formula & symmetry & system & functional & remark & highest zone-center phonon frequency [cm⁻¹] & experiment \\
\hline
Si3Ge2Sn & P3m1 & +2.4% biaxial strain in the (0001) plane & DFT-PBEsol & without LO-TO splitting & 415 & - \\
delafossite ScCuO2 & R-3m & +2.4% uniaxial strain along [0001] & DFT-PBEsol & without LO-TO splitting & 662 & - \\
titanium(IV) sulfide & - & 2D sheet, lattice fixed to that of TiSe2 & DFT-PBE & without LO-TO splitting & 340 & - \\
trigonal ZnCdSe2 & No. 156 & - & PBE+D3 & without LO-TO splitting & 214 & - \\
moncheite (platinum ditelluride) & - & - & DFT (LDA) & without LO-TO splitting & 172 & - \\
rhombohedral Ga2InBiO6 & No. 146 & - & MACE-MPA-0+D3(BJ) (machine-learned potential) & without LO-TO splitting & 637 & - \\
trigonal Ga4TeSe3 & No. 156 & uniaxial [11-20] strain of +2.4% & SevenNet-l3i5+D3(BJ) (machine-learned potential) & without LO-TO splitting & 271 & - \\
cubic niobium(IV) carbide & No. 216 & - & DFT-PBEsol & without LO-TO splitting & 601 & NbC (Fm-3m): zone-centre TO phonon 17 THz, or 567 cm⁻¹ (zone-centre optical mode, TO and LO not distinguished) \\
tetragonal ZrHf3O8 & No. 115 & - & SevenNet-0 (machine-learned potential) & without LO-TO splitting & 638 & - \\
w-indium(III) nitride & - & biaxially strained by +0.5% in the (11-20) plane & SevenNet-l3i5+D3(BJ) (machine-learned potential) & without LO-TO splitting & 563 & InN (F-43m): highest zone-centre phonon 457 cm⁻¹ (film, Raman scattering) \\
rhombohedral AlGa5N6 & No. 146 & - & MACE-MPA-0 (machine-learned potential) & without LO-TO splitting & 671 & - \\
monoclinic MoTaZrSi6 & No. 3 & - & PET-OMAD-S (machine-learned potential) & without LO-TO splitting & 395 & - \\
monoclinic AlSc3N4 & No. 12 & +6.75% shear, axes [100] and [010] & DFT-PBE & without LO-TO splitting & 675 & - \\
Zr5C2O3 & R-3m & - & MACE-MPA-0 (machine-learned potential) & without LO-TO splitting & 553 & - \\
cubic cerium(IV) oxide & - & - & DFT-PBE & without LO-TO splitting & 417 & highest zone-centre phonon 465 cm⁻¹ (fluorite) \\
wurtzite indium(III) arsenide & - & uniaxial [1-100] strain of -2% & DFT-PBE & without LO-TO splitting & 204 & InAs (P63mc): highest zone-centre phonon 217.2 cm⁻¹ (nanostructure, 78 K, Raman scattering) \\
trigonal MnSnSr2O6 & No. 164 & - & DFT-PBEsol & not the ground state; without LO-TO splitting & 644 & - \\
GeO2 & Pa-3 & - & PET-OMat-S (machine-learned potential) & without LO-TO splitting & 657 & GeO2 (rutile, P42/mnm): highest zone-centre phonon 870 cm⁻¹ (single crystal, nonpolarized backscattering Raman) \\
trigonal lutetium trifluoride & No. 164 & - & PBE+D3 & without LO-TO splitting & 432 & LuF3 (Pnma): highest zone-centre phonon 528 cm⁻¹ (295 K, polarized Raman) \\
tetragonal silicon dioxide & No. 141 & uniaxial [100] strain of -2.4% & SevenNet-0+D3(BJ) (machine-learned potential) & without LO-TO splitting & 981 & unstrained SiO2 (rutile (stishovite), P42/mnm): highest zone-centre phonon 967 cm⁻¹ (Raman scattering) \\
rhombohedral NdLaH6 & No. 166 & - & PET-OMat-S (machine-learned potential) & without LO-TO splitting & 1107 & - \\
CuPt-ordered In2PAs & - & uniaxial [0001] strain of -1% & DFT (LDA) & without LO-TO splitting & 314 & - \\
W2Pt & Fm-3m & - & EAM (force field) & without LO-TO splitting & 168 & - \\
rhombohedral AlInAsSb & No. 160 & - & PET-OMAD-S (machine-learned potential) & without LO-TO splitting & 339 & - \\